## In3GaSe3S (space group P3m1, no. 156), ε_biax = -0.8% in the (0001) plane
PBE+D3(BJ) results
calculated lowest direct bandgap: 0.557 eV

## GaAlN2 (space group P3m1), +1% biaxial strain in the (0001) plane, other dimensions held
DFT (r2SCAN) results
calculated lowest direct bandgap: 3.270 eV

## Cd5STe4 (space group R3m)
hybrid DFT (HSE06) results
calculated lowest direct bandgap: 1.055 eV

## CsRbFCl (space group P4mm)
GW (G0W0@PBE) results
calculated lowest direct bandgap: 7.682 eV

## MgCdZn2O4 (space group Cm, no. 8), +3% uniaxial deformation along [010]
DFT-PBEsol results
calculated lowest direct bandgap: 0.847 eV

## CuInS2, atomically thin sheet
DFT-PBE results
calculated lowest direct bandgap: 1.117 eV

## AlAs
HSE06@PBE results
calculated lowest direct bandgap: 2.794 eV
experiment: smallest direct gap = 3.03 eV (zincblende, 300 K, excitonic gap, photoluminescence)

## CdAs2 (space group I4122, no. 98)
DFT-PBEsol results
calculated lowest direct bandgap: 0.816 eV

## CaSnO3 (space group R3m, no. 160), P = 4 GPa
HSE06@PBE results
calculated lowest direct bandgap: 4.974 eV

## WMo3Se2Te6 (space group P3m1, no. 156)
HSE06@PBE results
calculated lowest direct bandgap: 1.351 eV

## ordered Sc0.8In0.2N (space group I4/m, no. 87)
hybrid DFT (HSE06) results
calculated lowest direct bandgap: 2.527 eV

## double perovskite Sr2MgMoO6 (space group I4/m, no. 87), +1.2% uniaxial deformation along [100]
HSEsol results
calculated lowest direct bandgap: 3.533 eV
experiment: unstrained Sr2MgMoO6 (I4/m): band gap = 2.7 eV (powder, diffuse reflectance)